WZrNb2Ta2N6 (P-6, no. 174); PET-OMat-S (machine-learned potential); minimum optical phonon frequency ω_min at the Γ point (imaginary modes negative): 156.5 cm-1
MnFe2Pd4Ni5 (Pmm2), +2% biaxial strain in the (001) plane, other dimensions held; DFT (PBE); density of electronic states g(E) within roughly 0.4 eV on either side of the Fermi level: 0.786 states/eV per atom; spin polarisation in the vicinity of the Fermi level: -51.68 %; maximum site-projected spin moment: 3.695 Bohr magnetons
NiZrP (P-62m, no. 189); DFT (PBE); D_calc: 6.964 g/cm^3; mean nearest-neighbour distance: 2.464 Å; cell parameter a: 6.303 Å; c-axis length: 3.760 Å; ⟨d⟩ from the Ni site to its 12 NNs: 2.722 Å
hcp Nb (P63/mmc); PET-OMAD-S (machine-learned potential); minimum optical phonon frequency ω_min at the Γ point (imaginary modes negative): -58.40 cm-1
InCuCs2Cl6 (Fm-3m, no. 225); DFT (PBEsol); cell parameter a: 10.10 Å; D_calc: 4.233 g/cm^3; mean nearest-neighbour distance: 2.709 Å
Pt4MgLi (P-6, no. 174), (0001) in-plane biaxial strain of +3.6%; DFT (PBEsol); average volume per atom: 15.3 Å3/atom
enargite Cu3AsS4, (001) in-plane biaxial strain of +0.8%; DFT (PBE); average volume per atom: 18.9 Å3/atom [experiment: unstrained Cu3AsS4 (Pmn21): volume = 18.46 Å³/atom (diffraction)]
KNaH2Se2 (Pm); MACE-MPA-0+D3(BJ) (machine-learned potential) (remark: doubtful: it relaxed to a cell whose proportions differ from the given one's by over 8%); formation energy: -0.70 eV per atom
spinel MoLi2O4; DFT (PBE); bulk modulus B0: 65 GPa
NiCl2, sheet; DFT (PBEsol); VBM depth below vacuum: 6.30 eV
TiHfLaKO6 (F-43m, no. 216), pressure: 9 GPa; DFT (PBEsol); electron effective mass m*: 0.57 m_0
SnZnCu2O4 (P4mm, no. 99); DFT-LDA; average volume per atom: 12.7 Å3/atom